Simulation summary

compound  space group  case  functional  remark  result  measured
rutile MnF2  P42/mnm  (001) surface, 9.9 Å film  WC  not the ground state  valence band maximum below the vacuum level 4.18 eV  -
ordered Si₀.₅Ge₂.₅N₄  Pm  neutral vacancy on the Ge sublattice (site 3 of 5), 28-atom host supercell, chemical potentials taken from the elemental phases  PET-OMat-S (machine-learned potential)  -  E_form 8.83 eV  -
SrSbBr  Fdd2  (100) facet, 6.2 Å thick layer  DFT (PBE)  doubtful: the cells may differ in a second way, such as a distortion that only some of them made, so their differences needn't come from the stated change  electron affinity 3.71 eV  -
Be₆TeSe₅  Cm  -  DFT (LDA)  -  calculated density 4.605 g/cc; average nearest-neighbor distance ⟨d_NN⟩ 2.217 Å; lattice parameter a 6.338 Å; b lattice parameter 10.98 Å; c 6.336 Å; angle β between the conventional lattice vectors a and c 109.4 deg  -
CdHgSeTe  R3m  Bi substituting for Se, 1 in 7  DFT (PBE)  -  lattice parameter a 4.563 Å; c 22.48 Å; average distance from the impurity site to the 4 nearest atoms 2.863 Å; atomic volume change ΔΩ/Ω_0 1.598 %  -
Cs₂Rb  Fmmm  neutral vacancy on the Rb sublattice, supercell of 27 atoms, under rubidium-rich conditions  DFT (PBEsol)  -  E_form 0.30 eV  -
galena (PbS)  Fm3̄m  neutral S-on-Pb antisite defect, supercell of 32 atoms, under lead-rich conditions  DFT (PBE)  -  E_form 4.05 eV  -
ScVGe₂  Pmn2₁  (100) facet, 5.6 Å thick layer  DFT (LDA)  doubtful: it includes the strain energy of another functional's geometry  surface energy σ 1.55 J m-2  -
LuScSi₂O₇  C2  neutral Lu self-interstitial, 33-atom host supercell, chemical potentials taken from the elemental phases  DFT (PBEsol)  doubtful  E_form 3.69 eV  -
PdPtHgTe₃  C2/m  -  PET-OMat-S (machine-learned potential)  -  transverse acoustic velocity v_T in polycrystalline form 1.386 km/s; Θ_D (elastic) 157.2 K  -
ordered Cd₀.₇₅Zn₀.₂₅O  C2/m  (010) facet, 6.6 Å thick layer  DFT (r2SCAN)  -  valence band maximum below the vacuum level 5.05 eV  -
SnGePCl  Pmn2₁  -  HSE06@PBE  -  theoretical energy gap 1.33 eV  -
NaAgO  F4̄3m  -  DFT (PBE)  -  volume 15.5 Å3/atom  NaAgO (I-4m2): volume = 17.37 Å³/atom (diffraction)
strontianite (SrCO₃)  -  -  DFT (PBE)  -  volume 13.4 Å3/atom  volume = 12.84 Å³/atom (diffraction)
TaMoS₂Se₂  P3m1  Se-site Bi (next to 3 Mo), substitution level 1/8  PBE+D3(BJ)  -  near-Fermi-level density of states (DOS, window half-width ≈ 0.4 eV) 0.494 states/eV per atom  -
monoclinic KO₃Cl  -  (010) facet, 8.4 Å thick layer  DFT (r2SCAN)  -  surface energy σ 0.24 J m-2  -
Cd4S2SeTe  R3m  Al substituting for Cd (next to 1 S and 3 Se), 25% Al  DFT (PBEsol)  -  lattice parameter a 4.308 Å; c 40.42 Å; average distance from the impurity site to the 4 nearest atoms 2.489 Å; atomic volume change ΔΩ/Ω_0 -2.784 %  -
hexagonal Pd₂Ge  P6̄2m  (101̄0) facet, 11.6 Å thick layer  DFT (PBEsol)  -  near-Fermi-level density of states (DOS, window half-width ≈ 0.2 eV) 0.293 states/eV per atom  -
Ta2WMoN4  P-6m2  neutral Mo vacancy, 32-atom cell, from the pure elements  SevenNet-0 (machine-learned potential)  -  E_form 0.87 eV  -
Al₃V₃N₈  P6̄  -  DFT (r2SCAN)  doubtful: the average over energy may be far from the value at the Fermi level itself, and can even change the other way  near-Fermi-level density of states (DOS, window half-width ≈ 0.4 eV) 0.154 states/eV per atom  -
ordered W₀.₅Mo₀.₅SSe  P6̄m2  neutral O in an interstitial position, 24-atom host supercell, chemical potentials taken from the elemental phases  PBE+D3(BJ)  -  E_form 0.86 eV  -
CoRh₂Al₃  P3̄m1  -  DFT (PBE)  -  compression modulus 190 GPa  -
Sr2RuNbO6  I4/m  -  DFT (PBE)  -  near-Fermi-level density of states (DOS, window half-width ≈ 0.4 eV) 0.288 states/eV per atom; spin polarization near E_F -59.87 %; maximum atom-resolved spin moment 0.799 μB  -
HgTe  F-43m  (110) surface, 4.7 Å film  optB88-vdW  -  electron affinity 3.74 eV  HgTe (F-43m): electron affinity = 5.5 eV
ZrRuP  Pnma  -  DFT (PBE)  -  near-Fermi-level density of states (DOS, window half-width ≈ 0.4 eV) 0.551 states/eV per atom  -
Sc2BiSbSe4Te2  Cm  -  PBE+D3(BJ)  -  lattice parameter a 19.30 Å; b lattice parameter 3.999 Å; c 6.921 Å; calculated density 6.212 g/cc; average nearest-neighbor distance ⟨d_NN⟩ 2.790 Å; angle β between the conventional lattice vectors a and c 96.91 deg  -
double perovskite Ba₂ZnWO₆  -  neutral vacancy on the Ba sublattice, supercell size: 40 atoms  DFT (r2SCAN)  -  net magnetic moment of the simulation cell (spin only) 2.001 μB; maximum atom-resolved spin moment 0.107 μB  -
Na₂CO₃  P1̄  -  DFT (PBE)  -  lattice parameter a 5.215 Å; b lattice parameter 5.215 Å; c 6.144 Å  -
alpha′-CoFe  -  (110) facet, 12.1 Å thick layer  LDA (VWN)  -  magnetization M 2.23 Bohr magnetons per atom  -
SnSi4C5  Cm  B substituting for C (site 3 of 5), 1 in 15  DFT (LDA)  doubtful  net magnetic moment of the simulation cell (spin only) 0.331 μB; maximum atom-resolved spin moment 0.055 μB  -
Sn₂Si₄C₃Ge₃  P3m1  neutral vacancy on the Si sublattice (site 2 of 4), 36-atom host supercell, chemical potentials taken from the elemental phases  DFT (PBEsol)  doubtful  E_form 1.58 eV  -
ordered Hf₀.₅Zr₀.₅S₂  Pc  -  DFT (r2SCAN)  doubtful  CBM effective mass 0.86 m₀  -